Simulation summary

Mn1 Ni7 (#225), Zn at an interstitial site (Zn$_{i}$) by DFT (r2SCAN) (remark: with one Ni atom pushed out of its site, with the framework broken) -> binding energy of a single interstitial Zn atom -3.89 eV
Ag2 Hg1 Si1 Te4 (#121), gap: HSE06, wavelength: 589, thickness: 500 by DFT (r2SCAN) -> calculated Kane energy parameter of the lowest vertical band-to-band transition 3.76 eV
1T-PtTe$_2$ by optB86b-vdW -> atomic volume 25.0 Å^3/atom [experimental value: volume 24.43 Å³/atom (diffraction)]
La2 O9 Si3 (#176) by hybrid DFT (HSE06) -> calculated minimum direct band gap 6.32 eV
Ag2 Pt3 (#166) by BEEF-vdW -> magnetic moment per atom 0.00 μB/atom
As4 Se4 (#14), (10$\bar{2}$)-oriented surface by r2SCAN+rVV10 -> surface energy per unit area 0.19 J m-2
V5Si2B (I4/mcm) by DFT (r2SCAN) (remark: the magnetic order is undecided) -> largest site-resolved magnetic moment 0.17 μ_B, μ_0M_s 0.00 T, absolute DOS spin polarization at E$_F$ 0.00 %, FM stabilisation energy against the most favourable competing order -1 meV per magnetic atom
Ba7SrLa16Cu4Pt4O40 (C2/m) by r2SCAN+U (remark: the magnetic order is undecided) -> largest site-resolved magnetic moment 0.63 μ_B, μ_0M_s 0.04 T, FM stabilisation energy against the most favourable competing order 0.0 meV per magnetic atom